DFT results

We ran hybrid DFT (HSE06) on Ag4Cu3 (I4/mmm) and found that its calculated bandgap energy is 0.00 eV.
We ran HSEsol on C4H20B4Cl2N2O6 (P-1) (P = 0.5 GPa) and found that its calculated bandgap energy is 5.30 eV.
When Ta2Ru5 (R-3m) is calculated with hybrid DFT (HSE06), the calculated bandgap energy is 0.00 eV.
When La3Cu4Sn4 (I-43m) is calculated with hybrid DFT (HSE06), the calculated bandgap energy is 0.00 eV.
When K2TaNbO6 (Cm) (uniaxially strained by +2% along [001], zero transverse strain) is calculated with DD-r2SCANH, the calculated bandgap energy is 4.19 eV. When unstrained KTa0.5Nb0.5O3 (alloy) is measured, the band gap is 3.6 eV.
When MgCdPd4Ga2 (P4/mmm) is calculated with HSE03, the calculated bandgap energy is 0.00 eV.
We ran hybrid DFT (HSE06) on Zr4Si4Te2SeS (I4mm) and found that its calculated bandgap energy is 0.00 eV.
We ran DFT-LDA on In2AgSb (P4/mmm) and found that its calculated bandgap energy is 0.00 eV.
When CaYPd2Sn2 (P-3m1) is calculated with rev-vdW-DF2, the calculated bandgap energy is 0.00 eV.
We ran hybrid DFT (HSE06) on cubic YOH (F-43m) and found that its calculated bandgap energy is 5.02 eV. When YOH (fcc) is measured, the optical gap is 3.6 eV (film, direct allowed transitions, approximate value).
We ran rev-vdW-DF2 on La2Co2Ge (R-3m) and found that its calculated bandgap energy is 0.00 eV.
When CsCl-type NiO is calculated with SCAN+rVV10 (remark: not the ground state), the calculated bandgap energy is 0.00 eV. In experiments on NiO (rock salt, Fm-3m), the band gap is 3.7 eV.
We ran hybrid DFT (HSE06) on ordered Mg0.25Hg0.75S (R3m) (uniaxial strain ε = -1% along [1-100]) and found that its calculated bandgap energy is 0.95 eV.
We ran hybrid DFT (HSE06) on Pb2ZnSnTe4 (P4/mmm) and found that its calculated bandgap energy is 0.00 eV.
We ran hybrid DFT (HSE06) on MgVO3 (Cmcm) and found that its calculated bandgap energy is 4.01 eV.
When PbSiP2 (I-42d) is calculated with hybrid DFT (HSE06), the calculated bandgap energy is 0.32 eV.
When ordered MoS0.5Se1.5 (P3m1) (under biaxial strain of +1.5% in the (0001) plane) is calculated with HSE06@PBE, the calculated bandgap energy is 0.97 eV.
When CaAlF6 (Fm-3m) is calculated with DFT (PBEsol), the calculated bandgap energy is 0.00 eV.
When Li5HF4 (R-3m) (+1.5% biaxial strain in the (0001) plane) is calculated with DD-RSH-CAM (remark: doubtful: the k-mesh, or the interpolation on it, may be too coarse), the calculated bandgap energy is 9.14 eV.
We ran r2SCAN+D3(BJ) on NaLiV2Se3S (C2/m) ((001) biaxial strain, ε∥ = +3%, ε⊥ = 0) and found that its calculated bandgap energy is 0.32 eV.
We ran hybrid DFT (HSE06) on LiVPtHg (F-43m) (in the LiVPtZn lattice) and found that its calculated bandgap energy is 0.94 eV.
We ran hybrid DFT (HSE06) on TaPt4Al5 (P4/mmm) and found that its calculated bandgap energy is 0.00 eV.
When U3O8 (P-31m) (shear strain of +5.4% between the [1-100] and [11-20] directions) is calculated with hybrid DFT (HSE06) (remark: doubtful), the calculated bandgap energy is 0.56 eV. In experiments on U3O8 (Amm2), the band gap is 1.89 eV (film, UV-vis spectroscopy).
We ran hybrid DFT (HSE06) on ScTiNO2 (Imma) and found that its calculated bandgap energy is 0.92 eV.